Simulation summary

NaLaHfO4 (P4/nmm) by GW (G₀W₀@r2SCAN) → calculated bandgap 5.4 eV
α-mercuric sulfide, -0.75% uniaxial strain along [0001] by DD-r2SCANH → calculated bandgap 2.3 eV [experiment: unstrained HgS (P3121): band gap = 2.0 eV (red form)]
post-perovskite MgGeO3 (Cmcm), +2.25% uniaxial strain along [010] by r2SCAN50 → calculated bandgap 8.2 eV [experiment: unstrained MgGeO3 (Pbca): optical gap = 5.68 eV (polycrystal, 295 K, diffuse reflectance)]
CeSnO4 (P4/mmm), -1.5% biaxial strain in the (001) plane by DFT (r2SCAN) → calculated bandgap 1.3 eV
Sn2Ge3 (Imma) by AM05 → calculated bandgap 0.0 eV
MgPt2In (Fm-3m) by SCAN → calculated bandgap 0.0 eV
Ti2YS (R3m), on the lattice of Ti2InS by DFT (PBEsol) → calculated bandgap 0.0 eV
Na3PTe4 (I-43m) by hybrid DFT (HSE06) → calculated bandgap 0.5 eV
RbNaLiP (R3m) by hybrid DFT (HSE06) → calculated bandgap 0.6 eV
SnHfSiGeO7 (P1) by DFT (LDA) → calculated bandgap 3.0 eV
TiNiCuAl (F-43m), -1% biaxial strain in the (001) plane by HSE12s → calculated bandgap 0.0 eV
HfZrO4 (Pmn21), -3% uniaxial strain along [100] by DD-r2SCANH → calculated bandgap 4.8 eV